hexagonal VTaSe4 (P-6m2), at a (0001) biaxial strain of -0.8% / PBE+D3(BJ) / lattice constant a 3.348 Å / cell length c 12.14 Å
orthorhombic AuPb2Sn2 (Aea2), (100) slab, d_slab = 6.9 Å / GGA-PBE / γ_surf 0.4 J/m2
cubic Laves phase NbCr2, substitutional Ti impurity at the Cr site (TiCr), 1 in every 16 substituted / r²SCAN+rVV10 / average DOS within approximately ±0.4 eV of the Fermi level 0.815 states/eV per atom
NaBiF6 (Fm-3m), (001) surface, 13.0 Å film / SevenNet-0 (machine-learned potential) / γ_surf 0.0 J/m2
body-centered cubic K, (111) slab, d_slab = 12.2 Å / r2SCAN meta-GGA / average DOS within approximately ±0.2 eV of the Fermi level 0.721 states/eV per atom
rhombohedral ordered Mg0.5Zn0.5Si0.5Ge0.5O3 (R3) / PBEsol+D3(BJ) (remark: doubtful: it includes the strain energy of another functional's geometry) / formation energy per atom -2.3 eV per atom
Mo, (110) slab, d_slab = 4.5 Å / r2SCAN meta-GGA / γ_surf 2.9 J/m2 [measured: Mo (bcc, Im-3m): mean surface energy = 2.2 J/m²]
W2MoS4Se2 (Cm) / PBE+D3(BJ) / calculated Eg (direct) 1.459 eV
hexagonal Sr3AlN3 (P6_3/m), (0001) slab, d_slab = 13.3 Å / PET-OMat-S (machine-learned potential) / γ_surf 0.5 J/m2
tetragonal ThOs2Si2 (I4/mmm), substitutional Ru impurity at the Os site (RuOs), 1 in every 10 substituted / r²SCAN+rVV10 / substitution energy -0.5 eV
orthorhombic GeSe, 2D slab, 2L / DFT-LDA / electron affinity 4.0 eV [measured: GeSe (Pnma): electron affinity = 4.27 eV (ionisation energy less the band gap)]
monoclinic NbWHfTiO8 (Pm) / r2SCAN meta-GGA / average volume per atom 12 Å³ per atom
rhombohedral ordered In0.4Ga0.6As0.8Sb0.2 (R3m), (11-20) slab, d_slab = 8.4 Å / DFT-LDA / electron affinity 4.0 eV
Co, (0001)-oriented film, thickness of about 14 Å, with substitution of the outermost Co by Fe / GGA-PBE / magnetization M 1.9 μ_B/atom
PtTe2 (P-3m1) / GGA-PBE / average volume per atom 26 Å³ per atom [measured: volume = 24.43 Å³/atom (diffraction)]
trigonal LiScS2 (P3m1), substitutional Cl impurity at the S site (ClS) (site 6 of 6), 1 in every 18 substituted / AM05 (remark: doubtful: the moment doesn't fit the electron count, so bands are partly filled on this k-mesh) / total spin magnetic moment of the cell 0.545 μ_B / maximum site-projected spin moment 0.165 μ_B